| Compound | Space group | System | Functional | Remark | Result | measured |
|---|---|---|---|---|---|---|
| AuNiO2 | P63/mmc | - | LDA | - | net spin moment 0.12 μB/atom | - |
| K5Sr2Bi3 | I4/mmm | - | PET-OMat-S (machine-learned potential) | - | lowest optical-branch frequency at the BZ center (negative for an imaginary mode) 26.67 cm^-1 | - |
| tetragonal Rh₂ThSi₂ | I4/mmm | ε_biax = -1.2% in the (100) plane | r²SCAN | - | density of states within about 0.2 eV of the Fermi energy 0.497 states/eV per atom; energy relative to the unstrained structure 4.563 meV atom⁻¹; mean in-plane stress σ_∥ (positive = tensile) -3.672 GPa | - |
| orthorhombic InGa₃As₃Bi | Amm2 | - | PBEsol | without LO-TO splitting | highest optical phonon frequency at Γ 247 cm^-1 | - |
| TaVN2 | P-6 | +0.75% uniaxial strain along [1-100] | PBE | - | ⟨ε_⊥⟩ -0.196 % | - |
| trigonal ZnCuO₂ | P3m1 | - | PBEsol | - | lowest optical-branch frequency at the BZ center (negative for an imaginary mode) 75.53 cm^-1 | - |
| B1 PbS | - | - | LDA | - | average volume per atom 25.0 Å3/atom | volume 26.15 Å³/atom (diffraction) |
| Cs2MnS2 | Ibam | - | PBEsol | - | average volume per atom 31.7 Å3/atom | volume 33.54 Å³/atom (diffraction) |
| monoclinic Sc₂GeSiO₇ | Cm | - | r²SCAN+rVV10 | - | calculated E_g (direct) 5.234 eV | - |
| CaPbRu2O6 | I-42m | - | PBE | - | net spin moment 0.34 μB/atom | - |
| In2Te3 | - | sheet, +1% biaxial strain in its plane | PBEsol | - | E_vac − E_F 5.43 eV | - |
| rhombohedral In₂PSb | R3m | - | PET-OMAD-S (machine-learned potential) | - | bulk modulus 50 GPa | - |
| Ta3W3N4 | P4mm | +1% uniaxial strain along [110], other dimensions held | PBEsol | - | density of states within about 0.2 eV of the Fermi energy 0.303 states/eV per atom; energy relative to the unstrained structure 2.557 meV atom⁻¹; uniaxial tensile stress (negative in compression) 7.156 GPa | - |
| CuAlNBr | I212121 | -1.6% biaxial strain in the (001) plane | PBEsol | - | energy relative to the unstrained structure 5.247 meV atom⁻¹; mean in-plane stress σ_∥ (positive = tensile) -3.245 GPa | - |
| LaScB2O6 | R-3 | - | r²SCAN | doubtful | average electron effective mass 5.16 m_0 | - |
| trigonal In₂Ti₄CO | P-3m1 | - | PBEsol | - | a-axis lattice constant 3.091 Å; unit cell dimension c 13.86 Å; crystallographic density D_x 6.500 g/cm3; mean nearest-neighbour (NN) spacing 2.310 Å; minimum first-shell distance around O 2.100 Å; first-shell O bond distance (max.) 2.100 Å | - |